{"formula": "Ta3Ge4Si2", "sg": "C222, #21", "case": "(001) face, 6.7-Å-thick slab", "xc": "SevenNet-l3i5 (machine-learned potential)", "γ_surf [J m⁻²]": 1.41}
{"formula": "Li3PS2Se2", "sg": "P-421m, #113", "case": "(100) face, 12.3-Å-thick slab", "xc": "r²SCAN", "remark": "doubtful: it includes the strain energy of another functional's geometry", "γ_surf [J m⁻²]": 0.28}
{"formula": "beta-diantimony tetroxide", "sg": "C2/c, #15", "case": "(001) face, 3.9-Å-thick slab", "xc": "revPBE", "work function φ [eV]": 5.71}
{"formula": "ZnCa4O5", "sg": "I4/m, #87", "case": "(110) face, 21.1-Å-thick slab", "xc": "rigid-ion Morse (force field)", "γ_surf [J m⁻²]": 1.25}
{"formula": "SnGe2O6", "sg": "C2/c, #15", "case": "tin-site vanadium, 1/4 substitution", "xc": "GGA-PBEsol", "calculated max. energy gap near EF [eV]": 2.352, "calculated HOMO-LUMO gap [eV]": 0.182}
{"formula": "MoSi2-type FeAl2", "sg": "I4/mmm", "case": "(100) surface, 5.9 Å film", "xc": "GGA-PBE", "remark": "doubtful", "work function φ [eV]": 4.16}
{"formula": "NbTiSr2O6", "sg": "I4/m, #87", "case": "(100) face, 11.3-Å-thick slab", "xc": "GGA-PBE", "work function φ [eV]": 3.00}
{"formula": "Pt2GeSi", "sg": "P21/m", "xc": "GGA-PBE", "density of states N(E) averaged over approximately EF ± 0.2 eV [states/eV per atom]": 0.265}
{"formula": "Pb3Si2C3", "sg": "P3m1, #156", "case": "isolated sheet, 1L", "xc": "rev-vdW-DF2", "remark": "doubtful", "work function φ [eV]": 4.13}
{"formula": "Sn2PbO3", "sg": "P21/m, #11", "case": "isolated sheet, 2-layer", "xc": "HSE06@PBE", "calculated direct band gap [eV]": 2.932}
{"formula": "CrAgTe2", "sg": "P-3m1, #164", "case": "(11-20) face, 8.3-Å-thick slab", "xc": "AM05", "remark": "doubtful: it includes the strain energy of another functional's geometry", "γ_surf [J m⁻²]": 0.47}
{"formula": "Ga5InSe6", "sg": "Cm, #8", "xc": "PBE+D3(BJ)", "hole eff. mass (directional harmonic avg.) [m0]": 0.189}
{"formula": "wurtzite indium phosphide", "sg": "P63mc, #186", "case": "(10-10) face, 3.6-Å-thick slab", "xc": "GGA-PBE", "remark": "doubtful: it includes the strain energy of another functional's geometry", "γ_surf [J m⁻²]": 0.39, "experimental value": "InP (F-43m): surface energy 0.86 J/m² ((110) face, fracture surface energy)"}
{"formula": "AgC", "sg": "P63/mmc", "xc": "r²SCAN", "calculated bandgap [eV]": 0.00}
{"formula": "BTO (BaTiO3)", "sg": "Amm2, #38", "case": "oxygen-site hydrogen (next to 2 Ti), H doping level: 5.56%", "xc": "GGA-PBEsol", "calculated max. energy gap near EF [eV]": 1.964, "calculated HOMO-LUMO gap [eV]": 0.000, "experimental value": "undoped BaTiO3 (phase not stated): band gap 3.41 eV (polycrystal, thermal gap extrapolated to 0 K from high-temperature redox enthalpies, high-temperature equilibrium conductivity)"}
{"formula": "Ge5SiN8", "sg": "I-4, #82", "case": "neutral oxygen in an interstitial position, 28-atom cell, chemical potentials of the pure elements", "xc": "GGA-PBEsol", "formation energy [eV]": 0.99}
{"formula": "Cs3KTl4O4", "sg": "P1", "xc": "PBEsol+D3(BJ)", "remark": "doubtful: it includes the strain energy of another functional's geometry", "mixing energy relative to KTlO and CsTlO in the C2/m structure [meV per atom]": 11.02}
{"formula": "NbLi3Te3S", "sg": "R3m, #160", "xc": "GGA-PBEsol", "E_f [eV per atom]": -0.74}
{"formula": "strontium hexaboride (SrB6)", "sg": "Pm-3m, #221", "case": "(311) face, 5.0-Å-thick slab", "xc": "HSE", "calculated bandgap [eV]": 0.51, "experimental value": "bulk SrB6 (cubic hexaboride (CaB6 type), Pm-3m): band gap 1.0 eV (20 K, ARPES)"}
{"formula": "indium (In)", "case": "thin film exposing the (0001) face, ca. 8 Å thick, outermost indium exchanged for silver", "xc": "r²SCAN", "work function φ [eV]": 4.17}
{"formula": "NbTaLi2O6", "sg": "R3, #146", "case": "tantalum-site molybdenum, 1/4 substitution", "xc": "HSE", "calculated max. energy gap near EF [eV]": 3.158, "calculated HOMO-LUMO gap [eV]": 0.000}
{"formula": "Al2InP2As", "sg": "Imm2, #44", "xc": "GGA-PBE", "remark": "doubtful: it includes the strain energy of another functional's geometry", "E_f [eV per atom]": -0.48}
{"formula": "magnesium telluride (MgTe)", "case": "thin film exposing the (10-10) face, ca. 12 Å thick, outermost tellurium exchanged for selenium", "xc": "PBE+D3(BJ)", "ionization potential [eV]": 5.82}
{"formula": "GeSb2Se2Te2", "sg": "R-3m, #166", "xc": "SevenNet-l3i5 (machine-learned potential)", "remark": "without LO-TO splitting", "highest-frequency Γ mode without LO–TO splitting [cm-1]": 187}
{"formula": "dihafnium sulfide (Hf2S)", "sg": "P63/mmc, #194", "case": "sulfur-site phosphorus, 1/8 substitution", "xc": "GGA-PBE", "lattice parameter a [Å]": 3.392, "lattice constant c [Å]": 11.78, "mean dopant–neighbour distance over the 6 closest atoms [Å]": 2.623, "volumetric strain based on volume per atom [%]": 0.494}
{"formula": "Hf2SSe2Te", "sg": "Pm, #6", "case": "isolated sheet, 3-layer", "xc": "r²SCAN", "calculated bandgap [eV]": 0.00}
{"formula": "SnGeSi10", "sg": "Pm", "xc": "GGA-PBEsol", "atomic volume [A^3/atom]": 21.3}
{"formula": "rock-salt hafnium carbide", "sg": "Fm-3m, #225", "case": "carbon-site phosphorus, 1/16 substitution", "xc": "GGA-PBEsol", "remark": "doubtful", "substitution energy [eV]": 0.52}
{"formula": "Sb2SeTe2", "sg": "R3m, #160", "case": "isolated sheet, 3-layer", "xc": "HSE06@PBE", "remark": "doubtful", "EA [eV]": 3.96}
{"formula": "Zr3SiO8", "sg": "Cmmm, #65", "case": "neutral oxygen vacancy (next to 3 Zr), 24-atom simulation cell", "xc": "WC", "calculated max. energy gap near EF [eV]": 1.053, "calculated HOMO-LUMO gap [eV]": 0.267}
{"formula": "silicon carbide (SiC)", "sg": "P-6m2, #187", "case": "(11-20) face, 6.2-Å-thick slab", "xc": "GGA-PBE", "ionization potential [eV]": 5.14, "experimental value": "SiC (phase not stated): ionisation energy 6.5 eV (approximate value)"}
{"formula": "MoWN", "sg": "I41md, #109", "case": "(110) face, 4.5-Å-thick slab", "xc": "GGA-PBE", "work function φ [eV]": 4.15}